Simulation summary

[r2SCAN+rVV10] Ca5As3 (space group P63/mcm): volume per atom = 25.9 Å³ per atom
[r²SCAN] BiP5 (space group P21): volume per atom = 22.5 Å³ per atom
[vdW-DF-cx] AsTeSe4 (space group C2/m): volume per atom = 24.3 Å³ per atom
[r2SCAN+rVV10] ZnBi2Cs2S5 (space group Pnma): volume per atom = 29.4 Å³ per atom
[r²SCAN] Ga2Ge2O7 (space group C2/c): volume per atom = 12.0 Å³ per atom
[r2SCAN+D4] BiAs (space group R3m): volume per atom = 28.0 Å³ per atom
[r2SCAN+U] BaV13O18 (space group P-1): volume per atom = 10.7 Å³ per atom; vs expt.: BaV13O18 (R-3): volume = 10.09 Å³/atom (diffraction)
[r2SCAN+rVV10] AlGa3La3 (space group C2/m): volume per atom = 25.7 Å³ per atom
[r2SCAN+D4] BiTeBr (space group P3m1): volume per atom = 35.6 Å³ per atom
[r²SCAN] Ga2Se3 (space group I41md): volume per atom = 28.2 Å³ per atom; vs expt.: Ga2Se3 (Cc): volume = 24.56 Å³/atom (diffraction)
[r2SCAN+rVV10] Nb6Sr3O11 (space group P-3m1): volume per atom = 13.9 Å³ per atom
[r2SCAN+U] MnNiO2F2 (space group Cmmm): volume per atom = 10.1 Å³ per atom
[r²SCAN] La2C (space group R-3m): volume per atom = 28.2 Å³ per atom
[r²SCAN] VNiF6 (space group R-3): volume per atom = 11.9 Å³ per atom
[r²SCAN] BeLuGe (space group P-6m2): volume per atom = 16.8 Å³ per atom
[HSE06+D3] SnBi4S7 (space group P-3m1): volume per atom = 24.5 Å³ per atom
[HSEsol] Zn2Mg2TeSe3 (space group C2): volume per atom = 25.5 Å³ per atom
[r²SCAN] La8RhIr4 (space group R-3m): volume per atom = 31.5 Å³ per atom
[r²SCAN] Co2FeY2 (space group Cmce): volume per atom = 18.1 Å³ per atom
[HSE] Lu2O2CN2 (space group P-3m1): volume per atom = 13.2 Å³ per atom
[r2SCAN+U] GaSbO4 (space group Cmmm): volume per atom = 10.8 Å³ per atom
[r2SCAN+rVV10] Ga2BaGeS6 (space group P1): volume per atom = 23.1 Å³ per atom
[r2SCAN+rVV10] Bi2BaO4 (space group C2/m): volume per atom = 18.8 Å³ per atom
[r²SCAN] SrGeN (space group P4/nmm): volume per atom = 18.6 Å³ per atom
[r2SCAN+rVV10] Nd4SbTe3 (space group Cmmm): volume per atom = 31.9 Å³ per atom
[r²SCAN] GaTi2Si3 (space group Amm2): volume per atom = 14.6 Å³ per atom
[r²SCAN] Pt5MgP (space group P4/mmm): volume per atom = 15.2 Å³ per atom
[r²SCAN] NaHgIn (space group Pnma): volume per atom = 25.9 Å³ per atom
[r²SCAN] MoWB2 (space group Amm2): volume per atom = 10.3 Å³ per atom
[r²SCAN] Sc2GeTe4 (space group C2/m): volume per atom = 30.1 Å³ per atom
[r²SCAN] Ge4Te3S (space group R3m): volume per atom = 26.3 Å³ per atom
[r2SCAN+rVV10] Sr3SbBr3 (space group Pm-3m): volume per atom = 37.3 Å³ per atom